Q: What does AM05 give for vacancy-ordered double perovskite rubidium hexabromostannate (#225)?
A: The volume is 36.2 Å³/atom.

Task: estimate the optB88-vdW result for cubic ErPt2 (#227).
Answer: volume 18.7 Å³/atom
Experiment gives ErPt2 (Fd-3m) a volume of 18.11 Å³/atom (diffraction).

Q: What does vdW-DF3-opt2 give for gamma-nickel orthosilicate?
A: The volume is 9.4 Å³/atom.
Experimentally, it has a volume of 9.30 Å³/atom (293 K, diffraction).

Task: estimate the revTPSS result for hexagonal chromium disilicide.
Answer: volume 11.6 Å³/atom
Measurements on it find a volume of 12.02 Å³/atom (diffraction).

Q: What does BLYP give for rhombohedral LiBaB9O15 (#167)?
A: The volume is 12.2 Å³/atom.
When it is measured, the volume is 11.37 Å³/atom (293 K, diffraction).

Q: What does BEEF-vdW give for CaMn2O4 marokite?
A: The volume is 11.5 Å³/atom.
Experimentally, it has a volume of 10.89 Å³/atom (293 K, diffraction).

Task: estimate the LAK result for antimonselite (antimony selenide).
Answer: volume 32.0 Å³/atom
Measurements on it find a volume of 27.09 Å³/atom (diffraction).

Q: What does LAK give for orthorhombic potassium triniobate (KNb3O8) (#63)?
A: The volume is 15.2 Å³/atom.
Experiment gives it a volume of 14.91 Å³/atom (diffraction).

Q: What does vdW-DF3-opt2 give for Mn3Al2Si3O12 (Ia-3d)?
A: The volume is 9.9 Å³/atom.
In the lab, it shows a volume of 9.79 Å³/atom (261 K, diffraction).

Task: estimate the optB88-vdW result for rhombohedral manganese phosphorus triselenide (MnPSe3) (#148).
Answer: volume 23.6 Å³/atom

Q: What does MS2 give for α-selenium dioxide?
A: The volume is 15.0 Å³/atom.
When SeO2 (P42/mbc) is measured, the volume is 14.65 Å³/atom (173 K, diffraction).

Task: estimate the HSEsol result for tetragonal palladium(II) selenide (PdSe) (#135).
Answer: volume 19.3 Å³/atom
In experiments on it, the volume is 19.50 Å³/atom (153 K, diffraction).